DFT results

1. Ba3AlO (Pm-3m): vdW-DF-C09 calculated band gap 0.00 eV
2. ordered Hg0.75Zn0.25S (R3m): HISS calculated band gap 1.25 eV
3. CaCuTeF (P4/nmm), -1.5% biaxial strain in the (001) plane: DFT-HSE06 calculated band gap 2.69 eV
4. CaAu2As2 (I4/mmm): DFT-PBEsol calculated band gap 0.00 eV
5. Rh2CdPb3 (Fmmm): DFT-HSE06 calculated band gap 0.00 eV
6. AuAlS2 (P4_2/m): WC calculated band gap 3.07 eV
7. La3Ag (P4/mmm): r2SCAN+D4 calculated band gap 0.00 eV
8. ordered Mg0.2Cd0.2Zn0.6Te (R3m): DSH calculated band gap 2.32 eV
9. PbZn3Se2Te2 (Cm): GLLB-SC calculated band gap 1.45 eV
10. In2B3AsBi4 (R3m): HSE12s calculated band gap 0.00 eV
11. ZrTiLiIn (P4mm): DFT-HSE06 calculated band gap 0.00 eV
12. RuCu2Al4 (I4/mmm): DFT-HSE06 calculated band gap 0.00 eV
13. Ba2ZrPbO6 (Fm-3m), uniaxial strain ε = -1% along [111]: DFT-HSE06 calculated band gap 3.89 eV
14. Nb3Mo (P4/mmm): DFT-HSE06 calculated band gap 0.00 eV
15. ordered In0.25Ga0.25Al0.5N (P-42m): DFT (LDA) calculated band gap 1.94 eV
16. InGa3AlSb5 (R3m): DFT-HSE06 calculated band gap 0.44 eV
17. Ca3Ag2 (Immm): DFT-HSE06 calculated band gap 0.00 eV
18. Sr3Se2Te (P-3m1), lattice fixed to that of Ba3Se2Te: DD-RSH-CAM calculated band gap 3.16 eV
19. ordered Ga0.5Al0.5P0.5Sb0.5 (Pmm2), (010) in-plane biaxial strain of +1%: DFT-HSE06 calculated band gap 0.82 eV
20. KCdP (P4/nmm): DFT-HSE06 calculated band gap 1.21 eV
21. BaNiF6 (R-3m): DFT-PBEsol calculated band gap 1.42 eV
22. ordered GaP0.4As0.4Sb0.2 (R3m): PBEsol0+SOC calculated band gap 1.00 eV
23. Ag2NiCu (P4/mmm): DFT-HSE06 calculated band gap 0.00 eV
24. GdIr2Ga2 (I4/mmm), uniaxial strain ε = +1% along [001]: DFT-HSE06 calculated band gap 0.00 eV
25. Ca2CdSO6 (R-3): DFT-HSE06 calculated band gap 3.85 eV
26. Mg2Pb3S5 (R-3m), uniaxial strain ε = -1% along [1-100]: PBEsol0 calculated band gap 1.04 eV
27. Lu2Si2O7 (C2/m): DFT-HSE06 calculated band gap 6.52 eV; vs measured: optical gap = 7.15 eV (10 K, exciton peak in synchrotron VUV luminescence excitation)
28. rock-salt BaTe (Fm-3m): BLYP calculated band gap 1.63 eV
29. Mg4GeSe5 (I4/m), +1.5% (001) biaxial strain, out-of-plane dimension fixed: DFT-HSE06 calculated band gap 1.55 eV
30. ordered Mg0.5Cd0.5SiAs2 (I-4), uniaxial strain ε = +2.4% along [110]: PBE0-1/3 calculated band gap 2.80 eV
31. Ga2AlN2P (P3m1), +2% biaxial strain in the (11-20) plane, other dimensions held: HSEsol calculated band gap 0.00 eV
32. BiSbAs2 (R3m), +1% strain along the [1-100] axis, no transverse cell relaxation: rVV10 calculated band gap 0.00 eV